tetragonal GaAu<sub>2</sub>BaGe (space group I-4m2, tetragonal) | rev-vdW-DF2 | bulk modulus 65 GPa
rhombohedral indium(II) sulfide (space group R3m, rhombohedral) | AFQMC | cohesive energy 3.503 eV/atom
tetragonal SnPtBaGe<sub>2</sub> (space group I4mm, tetragonal) | LDA | density of states within about 0.2 eV of the Fermi level 0.380 states/eV per atom
monoclinic ordered Zn<sub>0.25</sub>Cd<sub>0.75</sub>S<sub>0.25</sub>Se<sub>0.5</sub>Te<sub>0.25</sub> (space group Cm, monoclinic) | r²SCAN | hole mass (harmonic mean over directions) 0.272 m_e | energy of mixing from Zn4SSe2Te and Cd4SSe2Te in the Cm structure 14.82 meV/atom
Ga2NSb (space group Pmc21), +2.4% uniaxial strain along [100] | optPBE-vdW | volume 20 Å³/atom
cubic Sr<sub>3</sub>SbBr<sub>3</sub> (space group Pm-3m, cubic) | SG4 | electron effective mass 0.37 m_e
monoclinic Al<sub>7</sub>Co (space group P2/m, monoclinic) | GGA-PBEsol | volume 15 Å³/atom
PdCu4 (space group I4/m), +0.75% uniaxial strain along [001] | OFR2 | volume 12 Å³/atom [measured: unstrained PdCu4 (P42/m): volume = 12.44 Å³/atom (diffraction)]
cubic calcium zirconium hexafluoride | LDA | lowest optical phonon at the zone centre (negative if imaginary) 18.57 cm⁻¹ | mean electronic relative permittivity 2.020 | long-wavelength refractive index (mean over directions) 1.421 | birefringence (extraordinary less ordinary index) 0.000
monoclinic CuTi (space group P2<sub>1</sub>/m, monoclinic), constrained to the TiPt lattice | LDA | density of states within about 0.2 eV of the Fermi level 1.291 states/eV per atom | mean Fermi velocity 2.430 10⁵ m/s | spin polarisation near the Fermi level 1.75 % | largest spin moment on one atom 0.106 μB
Cd4S2SeTe (space group I-4m2), at 1.5 GPa | r²SCAN | volume 23 Å³/atom
monoclinic tin dichloride (space group P2<sub>1</sub>/m, monoclinic) | B1WC | computed band gap 3.9 eV [measured: SnCl2 (Pnma): band gap = 3.9 eV (300 K, diffuse reflectance)]
rhombohedral PdBa<sub>2</sub>Se (space group R-3m, rhombohedral) | HSE | computed smallest direct gap 1.184 eV
NaNb3O8 (space group C2/c) | HSE | mean distance from the Na site to its 6 nearest neighbours 2.397 Å
4H-zinc monosulfide, uniaxial [11-20] strain of -2% | GGA-PBEsol | volume 19 Å³/atom [measured: unstrained ZnS (4-layer polytype, P63mc): volume = 19.81 Å³/atom (diffraction)]
Ti2WMoS2Se6 (space group Pmm2) | rVV10 | density of states within about 0.4 eV of the Fermi level 0.583 states/eV per atom
orthorhombic BiLi<sub>2</sub>Rb (space group Pmmn, orthorhombic) | HSE | highest zone-centre vibration of the computed cell 379.5 cm⁻¹
orthorhombic thallium(III) oxychloride (space group Pmmn, orthorhombic) | LDA | computed band gap 0.8 eV
Mg2HfTiO6 (space group R3), +1.5% uniaxial strain along [0001] | HISS | computed smallest direct gap 6.325 eV
trigonal Pt<sub>9</sub>Ni<sub>2</sub>Mn (space group P-3m1, trigonal) | HSE (remark: doubtful) | formation energy -0.4 eV/atom
In2Ga3AlP2As4 (space group P1) | MACE-MPA-0 (machine-learned potential) | formation energy -0.3 eV/atom
LiTaOsGe (space group F-43m) | SCAN | computed band gap 0.7 eV
orthorhombic CuInSrS<sub>3</sub> (space group Cmcm, orthorhombic) | r²SCAN | density 4.806 g/cm³ | mean distance to the nearest neighbour 2.496 Å | lattice constant a 3.887 Å | lattice constant b 12.73 Å | lattice constant c 10.12 Å | mean distance from the In site to its 6 nearest neighbours 2.664 Å
trigonal Cu<sub>2</sub>LuBaGe<sub>2</sub> (space group P-3m1, trigonal) | r²SCAN | density of states within about 0.2 eV of the Fermi level 0.394 states/eV per atom | Drude plasma energy (mean over directions) 3.202 eV | Drude plasma energy (in the basal plane) 3.453 eV | Drude plasma energy (along c) 2.629 eV | resistivity times mean free path, ρλ (mean over directions) 24.52 10⁻¹⁶ Ω m² | resistivity times mean free path, ρλ (in the basal plane) 22.42 10⁻¹⁶ Ω m²